Simulation summary

* AgZn3GaS5 (P1, #1): r²SCAN (remark: signs depend on the cell's orientation) piezoelectric charge constant (d21) 0.1 pC/N, piezoelectric charge constant (d22) 0.0 pC/N, piezoelectric charge constant (d23) 0.0 pC/N, piezoelectric charge constant (d24) -0.2 pC/N, piezoelectric charge constant (d25) -0.1 pC/N, piezoelectric charge constant (d26) 4.5 pC/N
* Ge(SeO3)2 (P21/c), at 600 K: r²SCAN lattice contribution to the thermal conductivity parallel to a 6.5 W/mK, lattice thermal conductivity κ_l in the b direction 3.3 W/mK, κ_L,c 5.0 W/mK
* Sr3Zn2Ge4 (C2/m, #12): r²SCAN superconducting gap Δ 0.019 meV, London penetration depth λ_L 100 nm, superconducting coherence length 4100 nm, electronic specific heat coefficient γ including electron-phonon enhancement 5.4 mJ/(K² mol of formula units), DOS at E_F summed over both spin channels 0.19 per eV per atom, Drude plasma frequency 2.3 eV
* quartz-type boron phosphate (P3121, #152): r²SCAN V/N 9.6 Å³/atom [experiment: volume 9.48 Å³/atom (diffraction)]
* Hf3Pt4Bi2Sb2 (I-42m), electrons: r²SCAN with spin–orbit coupling (remark: The undoped crystal's own electrons and holes change the coefficient by 10 μV/K or more up to 10¹⁸ per cm³ at 600 K and up to 10¹⁹ at 900 K, and the second set's often at heavier doping and lower temperature too. Those values hang on the gap, and on giving electrons and holes the same relaxation time. HSE06 gives these bands a gap of 0.71 eV) thermopower at room temperature for a doping level of 1e+18 cm⁻³ -368 μV/K, thermopower at room temperature for a doping level of 1e+19 cm⁻³ -181 μV/K, thermopower at room temperature for a doping level of 1e+20 cm⁻³ -55 μV/K, thermopower at room temperature for a doping level of 1e+21 cm⁻³ -42 μV/K
* Ba4SeS3 (P2/m, #10), at T = 300 K: r²SCAN+rVV10 median mean free path of heat carriers 34 nm, median group speed of heat-conducting phonon modes 2.1 km s⁻¹, thermal-conductivity-weighted median phonon lifetime 15 ps
* Ag3InF6 (R-3c, #167): r²SCAN highest longitudinal-optic (LO) polar mode frequency 468 cm-1
* Ba3YB9O18 (P63/m, #176), holes in the valence band: HSE06 with spin–orbit coupling (remark: The holes are so heavy that they may hop rather than move in bands, which the calculation assumes) thermopower at room temperature for a doping level of 1e+18 cm⁻³ 706 μV/K, thermopower at room temperature for a doping level of 1e+19 cm⁻³ 508 μV/K, thermopower at room temperature for a doping level of 1e+20 cm⁻³ 310 μV/K, thermopower at room temperature for a doping level of 1e+21 cm⁻³ 117 μV/K